Simulation summary

With r²SCAN+rVV10, we obtain for an O₂Si(0 1 0) slab [Cmc2₁] an ionisation energy of 8.31 eV. Measurements on O2Si (amorphous) find an ionisation energy of 9.4 eV.
Calculations on a B₂Fe₃LiMg₂O₁₀(0 1 0) slab [Pbam] with r²SCAN+U yield an ionisation energy of 4.91 eV.
Calculations on a Rh2O3(II)-type Fe₂O₃(1 0 0) slab with r²SCAN+U yield an ionisation energy of 5.84 eV. When Fe2O3 (hematite (alpha, corundum type), R-3c) is measured, the ionisation energy is 6.6 eV (film, photoelectron spectroscopy).
Calculations on a Ca₂MgMn₂N₂O₂(1 0 0) slab [I4/mmm] with DFT (r2SCAN) yield an ionisation energy of 2.80 eV.
Calculations on the (001) surface of Ag2RhCO2F6 [P-1] with DFT (r2SCAN) yield an ionisation energy of 7.15 eV.
Calculations on an O₁₂V₆W(0001) slab [R-3] with DFT (r2SCAN) yield an ionisation energy of 5.05 eV.
With r²SCAN+rVV10, we obtain for the (001) surface of AgCu2SbS4 [I-42m] an ionisation energy of 5.27 eV.
Calculations on an As₂NiRb₂(0 1 0) slab [Cmcm] (no spin) with DFT (r2SCAN) yield an ionisation energy of 1.21 eV.